Simulation summary

Ca9La3Ni3Ti5TaN18 in Fmm2 by DFT (r2SCAN) => shear modulus 46 GPa, Young's modulus 123 GPa
AlScSiO5 in P21/c by r2SCAN+rVV10 => volume 11.2 Å³/atom
BaGa2As2 in P21/c by the learned potential PET-MAD, at its own relaxed structure and not DFT's => volume in a learned potential, at its own relaxed structure 25.88 Å³ per atom, formation energy in a learned potential, at its own relaxed structures -0.808 eV per atom, energy above rivals in a learned potential, at its own relaxed structures -21 meV per atom; vs expt.: volume 25.62 Å³/atom (200 K, diffraction)
silver nickel iron fluoride (AgNiFe9F30) in P-1 by r2SCAN+U => energy of formation -2.53 eV/atom